[DFT-LDA] Ga3AlAs4 [R3m], (11-20) surface, 6.0 Å film (remark: doubtful: it includes the strain energy of another functional's geometry): surface energy = 0.88 J/m²
[DFT (PBE)] Na2ScCPO7 [P21/m, monoclinic], As_P, sublattice concentration 1/4: calculated widest gap near the Fermi level = 3.983 eV, calculated gap between filled and empty levels = 3.983 eV
[rev-vdW-DF2] SnGeSe2 [P21/m, monoclinic], free-standing 2D crystal, layer count 1: mean distance to the nearest neighbour = 2.622 Å, height between the outermost atoms = 2.699 Å, lattice constant a = 4.090 Å, lattice constant b = 4.387 Å
[DFT-LDA] TaNb3O8 [Cmmm], (010) surface, 7.0 Å film (remark: doubtful: it includes the strain energy of another functional's geometry): surface energy = 1.30 J/m²
[DFT (PBEsol)] TaWMo4P6 [Pmm2]: density of states within about 0.4 eV of the Fermi level = 0.414 states/eV per atom
[SCAN] HfZrTiN3 [P3m1, trigonal], O_N (next to 3 Hf and 3 Zr), sublattice concentration 1/12 (remark: doubtful: it includes the strain energy of another functional's geometry): substitution energy = -1.24 eV
[DFT (PBEsol)] Rb2KNaS6 [Cm]: volume = 26.3 Å³ per atom
[PET-MAD-S 1.6 (machine-learned potential)] VWN2 [P-6m2, hexagonal]: volume = 9.4 Å³ per atom
[PBE+D3(BJ)] WSeS [P-6m2]: calculated widest gap near the Fermi level = 0.569 eV, calculated gap between filled and empty levels = 0.569 eV [measured: WSeS (P3m1): optical gap 1.84 eV (film, 1 layer, photoluminescence band centre)]
[r2SCAN meta-GGA] Al6PSb3As2 [Pm, monoclinic]: mean electron mass = 0.21 electron masses
[DFT (PBEsol)] Sr2ZrTiO6 [P4/mmm, tetragonal]: density = 5.272 g/cm³, mean distance to the nearest neighbour = 2.140 Å, lattice constant a = 5.658 Å, lattice constant c = 4.037 Å, mean distance from Sr to its 12 nearest neighbours = 2.838 Å
[DFT-LDA] Al5PAs4(100) surface [Imm2, orthorhombic], 6.0 Å slab (remark: doubtful: it includes the strain energy of another functional's geometry): surface energy = 0.99 J/m²
[PBE+D4] LaI3 (lanthanum iodide) [R-3, rhombohedral], free-standing 2D crystal, layer count 1: electron affinity = 3.66 eV
[PBE+D3] LiAgGa2Te4 [I-4]: calculated band gap = 1.01 eV
[PET-OMat-S (machine-learned potential)] GaSb [P3m1], neutral Ga vacancy, 36-atom cell, Ga-rich: defect formation energy = 1.84 eV
[DFT (PBEsol)] orthorhombic magnesium germanium nitride(010) surface, 13.2 Å slab: mean distance to the nearest neighbour = 1.888 Å, distance between the film's outermost nuclei = 11.90 Å, shortest distance between two atoms = 1.748 Å